With DFT (r2SCAN), we obtain for Li2SnP2O7 (space group P-1) a r2SCAN band gap without spin-orbit coupling of 4.61 eV.
Calculations on SrLa3VO8 (space group Cmcm) with DFT (r2SCAN) yield a r2SCAN band gap without spin-orbit coupling of 2.93 eV.
With DFT (r2SCAN), we obtain for C11H7ClFN3O (space group P-1, no. 2) a r2SCAN band gap without spin-orbit coupling of 2.99 eV.
With DFT (r2SCAN), we obtain for Rb2LiSbS4 (space group Fddd) a r2SCAN band gap without spin-orbit coupling of 2.40 eV.
Calculations on sodium yttrium scandium oxide (Na3Y2ScO6) (space group C2/m, no. 12) with DFT (r2SCAN) yield a r2SCAN band gap without spin-orbit coupling of 4.91 eV.
With DFT (r2SCAN), we obtain for sodium ytterbium cadmium antimonide (Na2YbCdSb2) (space group Pmc2_1, no. 26) a r2SCAN band gap without spin-orbit coupling of 0.10 eV.
With DFT (r2SCAN), we obtain for BaAg2GeSe2S2 (space group C2, no. 5) a r2SCAN band gap without spin-orbit coupling of 0.76 eV.
With DFT (r2SCAN), we obtain for hafnium titanium oxide (HfTi2O6) (space group C2/m, no. 12) a r2SCAN band gap without spin-orbit coupling of 3.46 eV.
With DFT (r2SCAN), we obtain for zinc indium sulfide (Zn5In2S8) (space group I-4m2, no. 119) a r2SCAN band gap without spin-orbit coupling of 2.01 eV. Measurements on Zn5In2S8 (hexagonal) find a band gap of 2.84 eV.
With DFT (r2SCAN), we obtain for zinc gold fluoride (ZnAu2F8) (space group P4/mcc, no. 124) a r2SCAN band gap without spin-orbit coupling of 2.15 eV.
With DFT (r2SCAN), we obtain for ordered Cs0.25K0.75Br (space group Cmmm, no. 65) a r2SCAN band gap without spin-orbit coupling of 4.97 eV.
Calculations on K2Ce(PO4)2 (space group I41/amd) with DFT (r2SCAN) yield a r2SCAN band gap without spin-orbit coupling of 1.81 eV. In the lab, K2Ce(PO4)2 (P21/c) shows a band gap of 2.46 eV (optical absorption).